First-principles data

* Li2BaSrF6 (P4/mmm): SevenNet-0 (machine-learned potential) formation energy -3.45 eV/atom
* Li, (11-20) film, about 8 Å thick, with Ag for the outermost Li: DFT-PBE work function 4.08 eV
* Li2LuBiS4 (C2/m), (010) surface, 9.6 Å film: HSE06@PBE electron affinity 3.56 eV
* PbF2 (P4_12_12), (001)-oriented surface, 6.0-Å-thick slab: r2SCAN+D3(BJ) electron affinity 1.70 eV
* 2H ε-GaSe, 2D form, layer count 1: DFT (LDA) theoretical band gap 2.16 eV; vs experiment: GaSe (trilayer, P-6m2): band gap = 2.3 eV (few layers, film, 3 layers, scanning tunnelling spectroscopy)
* TiNbAlC (P-3m1), Mo on the Ti site, substituted fraction x = 1/8: DFT-PBEsol density of states within about 0.4 eV of the Fermi level 0.367 states/eV per atom
* Mg2GeSiO6 (R3), neutral Mg vacancy (site 1 of 2), 40-atom cell, μ_i = μ_i(pure element): DFT-PBEsol formation energy 8.74 eV
* Hf3Si3N8 (R3): DFT-PBEsol bulk modulus 159 GPa
* KTlCl2 (P4/mmm): DFT-PBE highest zone-centre vibration of the computed cell 120.4 cm⁻¹, energy of mixing from KCl and TlCl in the Fm-3m structure -4.257 meV/atom
* PtPdSi (Amm2), neutral Si vacancy (next to 5 Pd and 4 Pt), cell size N_atoms = 36: DFT-PBEsol density of states within about 0.4 eV of the Fermi level 0.318 states/eV per atom
* Hf2IrPtSi2 (Pmc2_1), Au on the Pt site, substituted fraction x = 1/4: DFT-PBEsol lattice constant a 3.869 Å, lattice constant b 7.470 Å, lattice constant c 6.510 Å, mean distance from the doped site to its 4 nearest neighbours 2.536 Å, change in volume per atom 0.551 %
* R-Nb2O5, (100)-oriented surface, 19.3-Å-thick slab: DFT-PBEsol mean distance to the nearest neighbour 1.864 Å, distance between the film's outermost nuclei 17.41 Å, shortest distance between two atoms 1.790 Å
* α-ZrSi (Pnma), (100)-oriented surface, 13.9-Å-thick slab: DFT (LDA) (remark: doubtful: it includes the strain energy of another functional's geometry) surface energy 2.69 J/m2
* NiTi, (010) thin film, thickness: approx. 10 Å: DFT-r2SCAN density of states within about 0.2 eV of the Fermi level 0.891 states/eV per atom
* CdHg2SeTe2 (P3m1), S on the Se site, substituted fraction x = 1/4: DFT-PBEsol lattice constant a 4.504 Å, lattice constant c 11.03 Å, mean distance from the doped site to its 4 nearest neighbours 2.613 Å, change in volume per atom -0.956 %
* CdHgSeTe (R3m): PW91 theoretical band gap 0.00 eV
* ScInN2 (R-3m): DFT-PBE lattice constant a 3.272 Å, lattice constant c 31.79 Å
* ZrSiC2 (P3m1), B substituting for C (site 2 of 6), 1 in 24: BLYP (remark: doubtful: the moment doesn't fit the electron count, so bands are partly filled on this k-mesh) net spin moment of the cell 0.750 μB, largest spin moment on one atom 0.129 μB
* MgS2 (R-3m), (11-20)-oriented surface, 21.9-Å-thick slab: DFT-HSE06 electron affinity 3.63 eV
* 2H-MoSe2 (P63/mmc), Sb substituting for Mo, 1 in 8: r2SCAN+D3(BJ) substitution energy 4.78 eV
* ScTlS2 (P6_3/mmc), Ca on the Tl site, substituted fraction x = 1/8: AM05 (remark: doubtful: it includes the strain energy of another functional's geometry) substitution energy -1.90 eV
* ZrTi3Ge4Si4 (C222): AM05 density of states within about 0.4 eV of the Fermi level 0.358 states/eV per atom
* L12 VPt3, (111)-oriented surface, 9.1-Å-thick slab: DFT-PBE work function 5.23 eV
* TaMo3S6Te2 (P-6m2), neutral S vacancy (site 2 of 3), 36-atom cell, from the pure elements: DFT (LDA) (remark: doubtful: it includes the strain energy of another functional's geometry) formation energy 3.38 eV